How well do first-principles methods describe TbPS4 (I41/acd)?

Volume: experiment: 22.71 Å³/atom (diffraction) | calculated: hybrid DFT (HSE06) 23.11 Å³/atom; DFT (r2SCAN) 23.01 Å³/atom